Calculated properties

MgAu4 in I4/m was studied in PBE, where its shear modulus equals 28.7 GPa and its Young's modulus equals 80 GPa. Within r2SCAN, LuHfC in #156 is found to have a magnetic moment of 0.18 μB/atom. Within r2SCAN+rVV10, B₂O₃ in #8 (NSP calculation) is found to have a density of 1.82 g/cm³ and a cohesive energy of 6.76 eV/atom. Experiment gives B2O3 (amorphous) a density of 1.8 g/cm³ (ambient conditions). Experiment gives B2O3 (phase not stated) a cohesive energy of 748.81 kcal/mol (single crystal, 0 K). Within PBEsol's bands and phonons, by Fröhlich's formula, K₂S in #225 is found to have a Fröhlich coupling α of the more strongly coupled carrier of 9.0. Within r2SCAN, Mn₄NiRh₂Pd in #123 is found to have a largest atomic moment of 3.97 μB, a size of the spin polarisation at Fermi level of 39 % and a lead of parallel spins over the best other order of 5 meV per magnetic atom. GdW3C4 in R3m was studied in r2SCAN, where its volume equals 11.5 Å³/atom. MnWI5 in Cmme was studied in r2SCAN+U+rVV10, where its calculated least direct gap equals 2.97 eV. Within vdW-DF3-opt2, brucite Mg(OH)2 in P-3m1 is found to have a volume of 8.0 Å³/atom. Experiment gives it a volume of 8.20 Å³/atom (diffraction).